Computed values

InGa2Al2Sb5 in R3m by DFT-r2SCAN → E_form -0.2 eV per atom
In5AlAsNSb4 in Pm by PET-OMAD-S (machine-learned potential) → E_form 0.0 eV per atom
VSe2 in P-3m1, sheet, 1 layer by PBE+D3(BJ) → E_form -0.6 eV per atom
W4MoN5 in Amm2 by DFT-PBEsol → E_form -0.3 eV per atom
Ag2Cu2Al in R3m by DFT-PBE (remark: doubtful: it includes the strain energy of another functional's geometry) → E_form 0.0 eV per atom
gamma′-TaCo3 by DFT-r2SCAN → E_form -0.1 eV per atom
Mg6Al2ScGaO12 in Pm by DFT-PBEsol → E_form -2.7 eV per atom
MoSeTe in P21/m by DFT (LDA) (remark: doubtful: it includes the strain energy of another functional's geometry) → E_form -0.5 eV per atom
MgCd2Zn3O6 in P3m1 by MACE-MPA-0 (machine-learned potential) → E_form -1.6 eV per atom
Hf4CN3 in Cmmm by PBE+SOC (remark: doubtful: it includes the strain energy of another functional's geometry) → E_form -1.5 eV per atom
AlInB6N8 in Cm by PBEsol+D3(BJ) (remark: doubtful: it includes the strain energy of another functional's geometry) → E_form -1.1 eV per atom
Pt3Pd3GeSi2 in Amm2 by DFT-PBEsol → E_form -0.6 eV per atom
TiCrC2 in R-3m by PET-OMat-S (machine-learned potential) → E_form -0.4 eV per atom
Sb2S3 in Pnma, 2D form, 1 monolayer by PET-MAD-S 1.6+D3(BJ) (machine-learned potential) → E_form -0.3 eV per atom
TaNbWS6 in Cm by optB88-vdW (remark: doubtful: it includes the strain energy of another functional's geometry) → E_form -1.2 eV per atom
Ta2Nb2CN3 in C2/m by MACE-MPA-0 (machine-learned potential) → E_form -0.9 eV per atom
ZnIn2Te3Se in Cm by DFT-r2SCAN → E_form -0.6 eV per atom
B1 LiH by DFT-PBEsol → E_form -0.4 eV per atom [observed: formation enthalpy -21.61 kcal/mol (rock-salt, 298 K)]
α-quartz SiO2 in P3121 by DFT-r2SCAN (remark: doubtful: it includes the strain energy of another functional's geometry) → E_form -3.1 eV per atom [observed: formation enthalpy -910.9 kJ/mol (298 K, Kubaschewski thermochemical tables)]
GeSi3C3Sn in Cm by DFT (LDA) (remark: doubtful: it includes the strain energy of another functional's geometry) → E_form 0.5 eV per atom
beta-MoSi2 in P6222 by revPBE (remark: doubtful: it includes the strain energy of another functional's geometry) → E_form -0.4 eV per atom [observed: MoSi2 (tetragonal, I4/mmm): formation enthalpy -131.9 kJ/mol]
Hg3Zn2Te5 in Imm2 by MACE-MPA-0 (machine-learned potential) → E_form -0.3 eV per atom
Hf2TiNiSi4 in Pm by PET-OMat-S (machine-learned potential) → E_form -0.5 eV per atom
FeS in P4/nmm, sheet, 1 layer by SevenNet-l3i5 (machine-learned potential) (remark: doubtful: it includes the strain energy of another functional's geometry) → E_form -0.6 eV per atom
HfZr2N3 in P-3m1 by vdW-DF-cx (remark: doubtful: it includes the strain energy of another functional's geometry) → E_form -2.2 eV per atom
Sn2S3Se in Cm, 2D form, 1 monolayer by r2SCAN+D3(BJ) → E_form -0.5 eV per atom
Sc5N4P in I4/m by DFT (LDA) (remark: doubtful: it includes the strain energy of another functional's geometry) → E_form -2.0 eV per atom
RuRhAl2 in P4/mmm by BLYP (remark: doubtful: it includes the strain energy of another functional's geometry) → E_form -0.9 eV per atom
beta-Ag2Te in P21/c by DFT-PBE → E_form -0.1 eV per atom [observed: formation enthalpy -36 kJ/mol (monoclinic, 298 K)]
SrAl2Si2 in P-3m1 by DFT-PBEsol → E_form -0.3 eV per atom
TaNb3O8 in Cmmm by RPBE (remark: doubtful: it includes the strain energy of another functional's geometry) → E_form -2.4 eV per atom
CaMg3Cl8 in C2/m by PBE+D3 (remark: doubtful: it includes the strain energy of another functional's geometry) → E_form -2.1 eV per atom